We ran r²SCAN on S substituting for F in wurtzite LiF (space group P63mc) (1 in 18) and found that its lattice constant a is 3.108 Å, its lattice constant c is 4.928 Å, its mean distance from the doped site to its 4 nearest neighbours is 2.330 Å and its change in volume per atom is 5.318 %.
When rock-salt ZrC (space group Fm-3m, No. 225) is calculated with PBE, the lattice constant a is 4.708 Å. Measurements on it find a = 4.693 Å (fcc).
We ran r²SCAN on the point defect C(N) (next to 3 Mg and 1 Sn) in rhombohedral MgSnN2 (space group R3m, No. 160) (1-in-14 replacement) and found that its lattice constant a is 3.414 Å, its lattice constant c is 16.91 Å, its mean distance from the doped site to its 4 nearest neighbours is 2.147 Å and its change in volume per atom is 1.174 %.
When tetragonal TiTaC2 (space group P4/mmm, No. 123) is calculated with r²SCAN, the lattice constant a is 3.118 Å, the lattice constant c is 4.402 Å, the density is 9.814 g/cm³, the mean distance to the nearest neighbour is 2.201 Å and the shortest distance between two atoms is 2.201 Å.
We ran PBEsol on tetragonal Cu2As (space group P4/nmm, No. 129) and found that its lattice constant a is 3.750 Å, its lattice constant c is 5.855 Å, its density is 8.147 g/cm³, its mean distance to the nearest neighbour is 2.450 Å and its shortest distance between two atoms is 2.410 Å. In the lab, it shows a = 3.788, c = 5.942 Å (diffraction).
We ran PBEsol on the point defect Ga(Pb) in scotlandite (PbSO3) (1-in-6 replacement) and found that its lattice constant a is 4.477 Å, its lattice constant b is 5.345 Å, its lattice constant c is 6.308 Å, its mean distance from the doped site to its 9 nearest neighbours is 2.714 Å and its change in volume per atom is -0.077 %.
We ran PBEsol on trigonal TiMoN2 (space group P-3m1, No. 164) and found that its lattice constant a is 2.834 Å, its lattice constant c is 5.530 Å, its density is 7.421 g/cm³, its mean distance to the nearest neighbour is 2.128 Å and its shortest distance between two atoms is 2.114 Å.
We ran PBE on trigonal Sn2GeSi (space group P3m1, No. 156) and found that its lattice constant a is 4.289 Å, its lattice constant c is 7.233 Å, its density is 4.872 g/cm³, its mean distance to the nearest neighbour is 2.613 Å and its shortest distance between two atoms other than H is 2.570 Å.
We ran PBEsol on Si7C (space group P-43m) and found that its lattice constant a is 5.162 Å.
When W4Mo (space group Fmmm) is calculated with PBE, the lattice constant a is 3.177 Å, the lattice constant b is 4.499 Å, the lattice constant c is 22.49 Å, the density is 17.18 g/cm³, the mean distance to the nearest neighbour is 2.751 Å and the shortest distance between two atoms is 2.748 Å.
When InScAl2O6 (space group P21/c) is calculated with PBE, the lattice constant a is 8.511 Å, the lattice constant b is 5.137 Å, the lattice constant c is 5.158 Å, the density is 4.569 g/cm³, the mean distance to the nearest neighbour is 1.851 Å and the β of the conventional cell is 93.28 °.
We ran PBEsol on the point defect Zn(Al) in rhombohedral AlCu (space group R-3m, No. 166) (1-in-16 replacement) and found that its lattice constant a is 2.742 Å, its lattice constant c is 12.22 Å, its mean distance from the doped site to its 12 nearest neighbours is 2.658 Å and its change in volume per atom is -0.449 %.
When trigonal TiMoS3Se (space group P3m1, No. 156) is calculated with rev-vdW-DF2, the lattice constant a is 3.274 Å and the lattice constant c is 24.59 Å.
We ran PBE+D3(BJ) on rhombohedral AuInSe2 (space group R3m, No. 160) and found that its lattice constant a is 4.331 Å, its lattice constant c is 20.49 Å, its density is 7.029 g/cm³, its mean distance to the nearest neighbour is 2.581 Å and its mean spacing of the layers is 6.831 Å.
When Si substituting for Ga (site 1 of 5) in InGa5N6 (space group P3m1) (20% Si) is calculated with PBE, the lattice constant a is 3.261 Å, the lattice constant c is 16.05 Å, the mean distance from the doped site to its 4 nearest neighbours is 1.900 Å and the change in volume per atom is -0.928 %.
When tetragonal BAs (space group I-4m2, No. 119) (ε_biaxial = -0.8%, strain plane (001)) is calculated with PBE, the lattice constant a is 3.381 Å and the lattice constant c is 4.834 Å.
When Ge3Si3N8 (space group R3) is calculated with PBEsol, the lattice constant a is 9.377 Å and the lattice constant c is 5.758 Å.
When the point defect Co(Cu) in rhombohedral CuHFCl (space group R3m, No. 160) (at a (0001) biaxial strain of -1% (ordered structure's axes), site fraction 1/8) is calculated with PBE+D3(BJ), the lattice constant a is 3.815 Å, the lattice constant c is 16.08 Å, the mean distance from the doped site to its 3 nearest neighbours is 2.339 Å and the change in volume per atom is -1.516 %.
When tetragonal Ba2LaCu2TaO8 (space group P4/mmm, No. 123) is calculated with PBEsol, the lattice constant a is 3.954 Å and the lattice constant c is 11.92 Å. Experiment gives it a = 3.967, c = 12.052 Å (diffraction).
We ran PBEsol on orthorhombic Ge3Si5 (space group Pmm2, No. 25) (ε_biaxial = +1.5%, strain plane (001)) and found that its lattice constant a is 3.969 Å, its lattice constant b is 7.935 Å and its lattice constant c is 5.456 Å.
We ran PBEsol on cubic NbCd3 (space group Pm-3m, No. 221) and found that its lattice constant a is 4.231 Å, its density is 9.431 g/cm³, its mean distance to the nearest neighbour is 2.992 Å and its shortest distance between two atoms is 2.992 Å. Measurements on it find a = 4.215 Å (ordered Cu3Au type).
When monoclinic Na4TlF4Br (space group C2/m, No. 12) is calculated with PBEsol, the lattice constant a is 6.180 Å, the lattice constant b is 3.569 Å, the lattice constant c is 15.07 Å, the density is 4.563 g/cm³, the mean distance to the nearest neighbour is 2.478 Å and the mean distance from F to its 6 nearest neighbours is 2.489 Å.
When the point defect Mg(Ca) in rhombohedral Ca2SiCO6 (space group R32, No. 155) (1-in-8 replacement) is calculated with r²SCAN, the lattice constant a is 5.177 Å, the lattice constant c is 16.47 Å, the mean distance from the doped site to its 6 nearest neighbours is 2.168 Å and the change in volume per atom is -3.156 %.
When rhombohedral Mg2PCl (space group R3m, No. 160) (ε_biaxial = +1.2%, strain plane (0001) in the ordered-cell basis) is calculated with PBE, the lattice constant a is 4.302 Å and the lattice constant c is 19.68 Å.
We ran r²SCAN on the point defect Ti(Ta) (next to 4 Nb and 4 Ta) in cubic Ta3Nb (space group Fm-3m, No. 225) (1-in-24 replacement) and found that its lattice constant a is 6.610 Å, its mean distance from the doped site to its 8 nearest neighbours is 2.866 Å and its change in volume per atom is -0.200 %.
We ran PBEsol on Hf4Ti2C3N3 (space group C2/m) and found that its lattice constant a is 10.48 Å, its lattice constant b is 3.163 Å, its lattice constant c is 8.937 Å and its β of the conventional cell is 115.6 °.
When monoclinic CoPtCu5 (space group Cm, No. 8) is calculated with PBEsol, the lattice constant a is 10.95 Å, the lattice constant b is 2.611 Å, the lattice constant c is 6.227 Å, the density is 11.44 g/cm³, the mean distance to the nearest neighbour is 2.496 Å and the β of the conventional cell is 111.2 °.
When the point defect S(Se) (site 1 of 4) in trigonal WMoSe2Te2 (space group P3m1, No. 156) (1-in-12 replacement) is calculated with rev-vdW-DF2, the lattice constant a is 3.410 Å, the lattice constant c is 27.08 Å, the mean distance from the doped site to its 3 nearest neighbours is 2.425 Å and the change in volume per atom is -0.514 %.
When the point defect Hg(In) in trigonal InAlBAs3 (space group P3m1, No. 156) (1-in-4 replacement) is calculated with PBE, the lattice constant a is 3.888 Å, the lattice constant c is 10.04 Å, the mean distance from the doped site to its 4 nearest neighbours is 2.607 Å and the change in volume per atom is -1.088 %.
We ran PBEsol on rock-salt MgO and found that its lattice constant a is 4.214 Å. In experiments on it, a = 4.2 Å (fcc).
We ran r²SCAN on Ti substituting for Ta in TaNbP2 (space group Imm2) (1 in 9) and found that its lattice constant a is 3.321 Å, its lattice constant b is 3.335 Å, its lattice constant c is 11.44 Å, its mean distance from the doped site to its 6 nearest neighbours is 2.520 Å and its change in volume per atom is -0.217 %.
When the point defect Cl(O) (site 1 of 2) in orthorhombic In2O3 (space group Pbcn, No. 60) (1-in-24 replacement) is calculated with r²SCAN, the lattice constant a is 8.142 Å, the lattice constant b is 5.565 Å, the lattice constant c is 5.649 Å, the mean distance from the doped site to its 4 nearest neighbours is 2.523 Å and the change in volume per atom is 3.687 %.